clinopyroxene MgGeO3 (C2/c): calculated and measured properties

Volume
- calculated, DFT (PBEsol): 10.93 Å³/atom
- calculated, DFT (PBE): 11.28 Å³/atom
- calculated, PET-MAD-S 1.6+D3(BJ) (machine-learned potential): 10.73 Å³/atom
- calculated, r2SCAN+rVV10: 10.76 Å³/atom
- calculated, SevenNet-l3i5 (machine-learned potential): 11.31 Å³/atom
- calculated, MACE-MPA-0 (machine-learned potential): 11.34 Å³/atom
- calculated, rigid-ion Morse (force field): 11.61 Å³/atom
- calculated, PBEsol+D3(BJ): 10.86 Å³/atom
- calculated, r2SCAN+U: 10.87 Å³/atom
- calculated, DFT (LDA): 10.69 Å³/atom
- calculated, SevenNet-0 (machine-learned potential): 11.31 Å³/atom
- calculated, hybrid DFT (HSE06): 10.93 Å³/atom
- calculated, PET-MAD-S 1.6 (machine-learned potential): 10.86 Å³/atom
- calculated, DFT (r2SCAN): 10.87 Å³/atom
- lab: 10.88 Å³/atom (293 K, diffraction)

Highest zone-center phonon (calculated without LO-TO splitting)
- calculated, DFT (r2SCAN): 858 cm⁻¹
- lab: 859 cm⁻¹ (powder, micro-Raman spectroscopy)

Bulk modulus
- calculated, r2SCAN+U: 128 GPa
- calculated, r2SCAN+rVV10: 133 GPa
- calculated, DFT (r2SCAN): 128 GPa
- calculated, AFQMC on the volume (with the RPA's size correction): 118.4 GPa
- lab: 131 GPa (high-clinoenstatite, elastic wave velocity)
- lab: 127 GPa (high-clinoenstatite, powder, 298 K, Birch-Murnaghan fit with K' fixed at 4, high-pressure XRD)